When WSTe (R3m) is calculated with DFT-LDA, the volume per atom is 20.1 A^3/atom.
We ran rev-vdW-DF2 on Sn4SSe2Te (Pm) and found that its volume per atom is 28.1 A^3/atom.
When the lanthanum scandium aluminum oxide La2ScAlO6 (R-3) is calculated with DFT-LDA, the volume per atom is 11.6 A^3/atom.
We ran DFT (PBE) on the strontium hafnium titanium oxide Sr3HfTi2O9 (P4/mmm) and found that its volume per atom is 13.0 A^3/atom.
When GeSi4C5 (I-4m2) is calculated with GFN1-xTB (tight binding), the volume per atom is 11.5 A^3/atom.
We ran DFT (PBEsol) on SnGe2Si2 (Cm) (-3% isotropic strain within the (100) plane) and found that its volume per atom is 22.7 A^3/atom.
We ran r2SCAN meta-GGA on the lanthanum scandium nitride LaScN2 (P4/mmm) and found that its volume per atom is 15.4 A^3/atom.
When Li2InSn intermetallic (Fm-3m) is calculated with r2SCAN meta-GGA, the volume per atom is 19.4 A^3/atom.
When SnYSbS4 (I-4m2) is calculated with DFT (PBEsol), the volume per atom is 24.3 A^3/atom.
When BaAlSiH (P3m1) (-1.6% isotropic strain within the (0001) plane) is calculated with PET-MAD-S 1.6 (machine-learned potential), the volume per atom is 20.8 A^3/atom.
We ran DFT (PBE) on Ga3AsSb2 (Imm2) (uniaxial [100] strain of -1.6%) and found that its volume per atom is 27.5 A^3/atom.
We ran WC on the cobalt palladium silicide Co3PdSi4 (R3) (-1% isotropic strain within the (10-10) plane) and found that its volume per atom is 11.3 A^3/atom.
When Cs2CuSbF6 (P4/mmm) is calculated with PBE+U, the volume per atom is 20.6 A^3/atom.
When LiGa2 intermetallic (Fm-3m) is calculated with RPBE, the volume per atom is 18.8 A^3/atom.
When GeSi3 (P21/m) (P = 3 GPa) is calculated with DFT (PBE), the volume per atom is 20.4 A^3/atom.
We ran DFT (PBEsol) on the indium gallium antimonide InGaSb2 (Pmmn) (P = 8 GPa) and found that its volume per atom is 22.8 A^3/atom.
When Pb3Sn2Se2Te3 (I4mm) (at 2 GPa) is calculated with DFT (PBE), the volume per atom is 31.0 A^3/atom.
As measured, SrMg2Sb2 (P-3m1) has a volume of 29.96 Å³/atom (diffraction). When the strontium magnesium antimonide SrMg2Sb2 (P-3m1) is calculated with MACE-MPA-0 (machine-learned potential), the volume per atom is 30.7 A^3/atom.
We ran MACE-MPA-0 (machine-learned potential) on L10 MnGa (P4/mmm) (+0.5% biaxial strain in the (001) plane) and found that its volume per atom is 13.9 A^3/atom.
We ran PET-MAD-S 1.6 (machine-learned potential) on GeSiCSn (Pmm2) (P = 16 GPa) (remark: doubtful: it relaxed to a cell whose proportions differ from the given one's by over 8%) and found that its volume per atom is 15.9 A^3/atom.
We ran DFT (PBE) on In2Ga2P2SbAs (Pmm2) and found that its volume per atom is 26.5 A^3/atom.
We ran DFT (PBEsol) on Zr2Ta3C5 (C2/m) (+0.75% biaxial strain in the (001) plane) and found that its volume per atom is 11.7 A^3/atom.
When FeCo3PtNi3 intermetallic (P-4m2) is calculated with DFT (PBEsol), the volume per atom is 11.1 A^3/atom.
When the niobium ruthenium oxide NbRu3O8 (Cmmm) (-2% isotropic strain within the (100) plane) is calculated with GFN1-xTB (tight binding), the volume per atom is 10.4 A^3/atom.